As measured, ZnS (F-43m) has a volume of 19.09 Å³/atom (diffraction). We ran PBE+U on zinc-blende ZnS (F-43m) and found that its mean atomic volume is 19.7 Å3/atom.
As measured, AlAs (F-43m) has an ionisation energy of 6 eV. We ran LDA on zinc-blende aluminum arsenide(110) (No. 216) (6.1 Å film) and found that its ionization energy is 5.54 eV.
When ScGe2SbSe5 (No. 156) is calculated with rev-vdW-DF2, the calculated bandgap energy is 0.59 eV.
When neutral interstitial B in molybdenum mononitride (MoN) (No. 194) (32-atom cell) is calculated with rSCAN, the average DOS within approximately ±0.4 eV of the Fermi level is 0.423 states/eV per atom.
In experiments on undoped BN (cubic (zincblende), F-43m), the band gap is 6.0 eV (indirect). When a neutral native N interstitial in c-boron nitride (32-atom cell) is calculated with HSE06, the calculated widest DOS gap near the Fermi level EF is 1.655 eV, the calculated energy separation between the highest filled and lowest empty states is 1.184 eV, the total spin moment per cell is 1 μB and the maximum spin magnetic moment on a single atom is 0.342 μB.
In the lab, Ge (Fd-3m) shows a volume of 22.63 Å³/atom (diffraction). We ran r2SCAN on diamond-cubic germanium (No. 227) and found that its mean atomic volume is 22.8 Å3/atom.
When a sheet of WO2F2 (Cmcm) (3 layers) is calculated with rev-vdW-DF2, the mean nearest-neighbour distance is 1.822 Å, the vertical distance between the top and bottom atoms is 12.46 Å and the average spacing between neighboring layers is 4.384 Å.
When InScN2(11-20) (No. 166) (8.2 Å film) is calculated with r2SCAN, the vacuum work function is 4.23 eV.